K3TaS4 (Pnma): calculated and measured properties

Volume. Measurements give 29.71 Å³/atom (293 K, diffraction). Calculations give 29.57 Å³/atom with r2SCANh and 28.65 Å³/atom with r2SCAN+rVV10.